First-principles data

At the BEEF-vdW level, trigonal Li7Ni2 in P-31m shows a volume of 14 Å3/atom. In experiments on C17H15NO4 (P1) at ambient pressure, the volume is 10.02 Å³/atom (293 K, diffraction). According to BEEF-vdW, triclinic C17H15NO4 in P1 (external pressure of 3 GPa) (remark: doubtful: the cell isn't fully relaxed) has a volume of 9 Å3/atom. According to PBEsol, NbWCoCu in Pmm2 has a volume of 13 Å3/atom. According to HSE06, rhombohedral ordered Mg0.5Hg0.25Zn0.25S in R3m (R3m chemical order, 10% hetero-pairs) has a volume of 23 Å3/atom. At the SOGGA level, AgCuAl2S4 in I-42m (at 15 GPa) shows a volume of 17 Å3/atom. According to PBEsol, Ta8V in I4/mmm has a volume of 17 Å3/atom. According to r²SCAN, tetragonal Ba3LaTa4Ir4 in I4mm has a volume of 26 Å3/atom. According to PET-OMAD-S (machine-learned potential), trigonal ordered Hf0.5Zr0.5SiC2 in P3m1 (+3% biaxial strain parallel to (0001)) has a volume of 14 Å3/atom. At the PET-OMAD-S+D3(BJ) (machine-learned potential) level, tetragonal ordered Sc0.8Ga0.2N in I-4m2 shows a volume of 13 Å3/atom. At the PBEsol level, rhombohedral Ba2Rh2Zn in R-3m shows a volume of 32 Å3/atom. According to rev-vdW-DF2, trigonal Ge3S4Te2 in P3m1 has a volume of 22 Å3/atom. According to PET-MAD-S 1.6 (machine-learned potential), monoclinic TiMo3N4 in P2/m (+1.5% biaxial strain parallel to (001)) has a volume of 10 Å3/atom. Measurements on RbCdCl3 (Pnma) find a volume of 26.90 Å³/atom (diffraction). At the r²SCAN level, cubic perovskite rubidium cadmium chloride shows a volume of 28 Å3/atom. According to r²SCAN, monoclinic Sc2Zr3Co2 in C2/m (external pressure of 4.5 GPa) has a volume of 19 Å3/atom. In experiments on LuTaO4 (P2/c), the volume is 11.92 Å³/atom (diffraction). According to r²SCAN, orthorhombic lutetium tantalate (LuTaO4) in Cmc21 has a volume of 13 Å3/atom. According to r2SCAN+D3(BJ), WMo2S2Te4 in P3m1 has a volume of 23 Å3/atom.